Compound, Space group, measured, Theory, Remark, Result
tetragonal BaTiO3, P4mm, "volume 12.81 Å³/atom (298 K, diffraction)", HSE06, -, average volume per atom 12.9 Å³ per atom
NaIrS2, P-3m1, -, r2SCAN+rVV10, without LO-TO splitting, ω_max(Γ) 349 cm⁻¹
tetragonal ordered ScOI₀.₅Cl₀.₅, "P4mm, tetragonal", -, r2SCAN+D4, -, effective mass of electrons 3.54 mₑ
RePtAl2, Fm-3m, -, PBEsol, -, theoretical bandgap energy 0.00 eV